We ran r2SCAN+D3(BJ)-ATM on Rb₂GeF₂Cl₄ (I4/mmm) and found that its ΔE_f is -2.1 eV atom⁻¹.
When KAg2PSe4 (I-42m) is calculated with vdW-DF3-opt1, the calculated E_g is 0.3 eV.
We ran HSE06 hybrid DFT on La₄Zn₄AsP₃ (Imm2) and found that its average volume per atom is 21 Å^3/atom.
We ran HISS on AuZn₂Ga (P4/mmm) and found that its average volume per atom is 16 Å^3/atom.
When W₂SiGe₃ (Amm2) is calculated with HSE06 hybrid DFT, the average volume per atom is 15 Å^3/atom.
We ran SevenNet-0+D3(BJ) (machine-learned potential) on LiAlTe₂O₈ (C2/m) (remark: without LO-TO splitting) and found that its highest phonon wavenumber at q = 0 (without LO–TO splitting) is 815 cm⁻¹.
As measured, La2S3 (Pnma) has a volume of 25.78 Å³/atom (diffraction). We ran PET-OMat-S (machine-learned potential) on La₂S₃ (Fddd) and found that its average volume per atom is 32 Å^3/atom.
When Cd₃Sn₂SeTe₄ (I4mm) is calculated with r2SCAN+SOC, the density of states within about 0.2 eV of the Fermi energy is 0.157 states/eV per atom.
We ran DFT (PBEsol) on MoWB (Cmcm) and found that its incompressibility is 324 GPa.
We ran HSE06+D3 on SbSeCl (P3m1) and found that its calculated E_g is 1.6 eV.
When Ca₄N₂BrI (R3̄m) is calculated with DFT (PBEsol), the elastic stiffness coefficient c13 is 26.15 GPa, the elastic stiffness coefficient c33 is 102.6 GPa, the elastic stiffness coefficient c44 is 31.15 GPa, the Poisson's ratio from the Hill-averaged bulk and shear moduli is 0.234, the longitudinal sound velocity v_l (polycrystalline) is 5.258 km s⁻¹ and the transverse elastic wave velocity in the polycrystal is 3.100 km s⁻¹.
We ran r2SCAN meta-GGA on Ag2CdSiSSe3 (Cm) and found that its average volume per atom is 25 Å^3/atom.
We ran HSE06 hybrid DFT on Pt₂B (P6₃/mmc) ([0001], [112̄0] shear strain component = +1.12%) (remark: without LO-TO splitting) and found that its highest phonon wavenumber at q = 0 (without LO–TO splitting) is 539 cm⁻¹.
We ran DFT (PBEsol) on Au₂SnSb (R3̄m) (under biaxial strain of -1.5% in the (112̄0) plane) (remark: without LO-TO splitting) and found that its highest phonon wavenumber at q = 0 (without LO–TO splitting) is 137 cm⁻¹.
We ran DFT-LDA on KNaPbHgCl₆ (R3) (remark: doubtful: it includes the strain energy of another functional's geometry) and found that its excess enthalpy over a mechanical mixture of R3 K₂PbHgCl₆ and R3 Na₂PbHgCl₆ is 4.517 meV/atom.
We ran DFT (PBEsol) on In₂SiBi₂ (C2/m) (remark: doubtful) and found that its density of states within about 0.2 eV of the Fermi energy is 0.512 states/eV per atom.
We ran PET-OMat-S (machine-learned potential) on BaIn2 (P6/mmm) and found that its ΔE_f is -0.4 eV atom⁻¹.
We ran HSE06+D3(BJ) on Zr₃SeTe₅ (P3m1) and found that its density of states within about 0.2 eV of the Fermi energy is 0.194 states/eV per atom, its G_Hill is 30.76 GPa, its E_VRH is 72.44 GPa, its elastic stiffness coefficient c11 is 88.80 GPa, its elastic stiffness coefficient c12 is 15.22 GPa and its elastic stiffness coefficient c13 is 15.14 GPa.
We ran DFT (PBEsol) on Cd₂Cu (P4/mmm) and found that its minimum optical phonon frequency ω_min at the Γ point (imaginary modes negative) is 56.79 cm⁻¹.
We ran PET-MAD-S 1.6 (machine-learned potential) on LiNbO3-type ZnTiO3 (R3c) (+1.6% uniaxial strain along [1-100]) and found that its strain energy E_s is 1.851 meV/atom and its longitudinal stress in uniaxial tension (+) or compression (−) is 3.477 GPa.
In the lab, unstrained LaH2 (Fm-3m) shows a resistivity of 30 μΩ cm (295 K). When fluorite-type LaH₂ (Fm3̄m) (+3% biaxial (110) strain at constant perpendicular cell length) is calculated with DFT (PBEsol), the ρ(300 K) is 18 micro-ohm cm.
When CdMg₂Zn₂S₂Te₃ (Cm) is calculated with SOGGA, the ΔE_f is -0.6 eV atom⁻¹.
When LuTi₂Al₂Ga₂ (Imm2) is calculated with OFR2, the average volume per atom is 17 Å^3/atom.
When BGa₂As₂Sb (P3m1) is calculated with DFT (PBEsol), the transverse elastic wave velocity in the polycrystal is 3.068 km s⁻¹ and the Debye characteristic temperature from elastic data is 366.3 K.